Computed values

crystal  space group  case  experiment  theory  remark  result
TiWB2  Amm2, orthorhombic  -  -  r²SCAN  -  shear modulus 240 GPa; Young's modulus 565 GPa
LiRu7Rh4  P3m1  -  -  r²SCAN  -  shear modulus 120 GPa; Young's modulus 307 GPa
Rb4Bi4O11F  P4/mmm, tetragonal  -  -  r2SCAN+rVV10, from the Fermi surface  -  mean plasma frequency 2.68 eV
2H-copper indium oxide  P6_3/mmc, hexagonal  -  CuInO2 (R-3m): volume 13.60 Å³/atom (diffraction)  r2SCAN+U  -  volume 14 Å³/atom
Cd2ZnGaSi2As5S  P1, triclinic  -  -  HSEsol  -  energy of formation -0.3 eV/atom
Au3HfTa3O11  R-3c, rhombohedral  -  -  r²SCAN  -  volume 13 Å³/atom
Y3NS  C2/m, monoclinic  -  -  GGA-PBEsol  -  shear modulus 58 GPa; Young's modulus 142 GPa
NiCo2Te4  C2/m, monoclinic  -  -  r²SCAN  -  largest atomic moment 0.52 μB; magnetisation 0.00 T; size of the spin polarisation at Fermi level 0.00 %; lead of parallel spins over the best other order -7 meV per magnetic atom
Sc4Co2Cd2In3  P2/m, monoclinic  -  -  r2SCAN+DMFT at 600 K with a fixed double counting  -  resistivity's change with a tenth of the assumed scattering rate 83 %
CdZnSeS  R3m  -  -  derived from AMSET without the carriers' screening of phonons (r2SCAN's bands fitted to HSE06's, with spin-orbit coupling), and from the phonons' Boltzmann equation (r2SCAN)  -  peak figure of merit with holes at 600 K for the lattice scaled from 300 K 0.11
NaSnBi3  P2_1/m, monoclinic  -  -  r²SCAN  -  net moment 0.0 μB/atom
orthorhombic zinc germanium nitride  Pna2_1, orthorhombic  -  -  TASK  -  calculated excess of the least direct gap over the band gap in TASK 0.00 eV
Ba4Al4Ge3Si  Pmm2, orthorhombic  -  -  r2SCAN+rVV10  -  calculated band gap 0.0 eV
Cr3Rh2O12  P2_1/c, monoclinic  -  -  r2SCAN+U  -  shear modulus 37 GPa; Young's modulus 85 GPa
V4Re3Os  Im-3m  -  -  GGA-PBEsol  -  energy of formation -0.3 eV/atom
Hf2TiNbN4(01-18) surface  R-3m, rhombohedral  -  -  r²SCAN  -  work function 2.4 eV
NiCoO2  P21/m  -  -  r²SCAN  -  net moment 0.0 μB/atom
alpha-tin monosulfide  Pnma, orthorhombic  temperature: 300, bands: hse06, carriers: holes, doping: 19  -  strained cells' stresses (r2SCAN+rVV10)  -  longitudinal modulus, as AMSET was given it 62 GPa
rutile titanium dioxide  -  -  volume 10.38 Å³/atom (diffraction)  HSE06+D3  -  volume 10 Å³/atom
Mg3Ni2Mn3O8  R-3m, rhombohedral  -  -  r2SCAN+U  -  volume 10 Å³/atom
InTaOF4  P4/mmm, tetragonal  -  -  HSE  -  net moment 0.0 μB/atom
Ac3RhO7  Cmcm, orthorhombic  -  -  r²SCAN  the magnetic order is undecided  largest atomic moment 0.88 μB; magnetisation 0.14 T; lead of parallel spins over the best other order 1 meV per magnetic atom
PrCr2Si2C  P4/mmm, tetragonal  gap: HSE06, wavelength: 365, period: 100, width: 30, height: 150  -  Meep, on PBEsol  -  wire grid's extinction ratio at 365 nm 31.6 dB; wire grid's transmittance at 365 nm 65 %
MgTi4N5  I4/m  -  -  GGA-PBEsol  -  energy of formation -1.8 eV/atom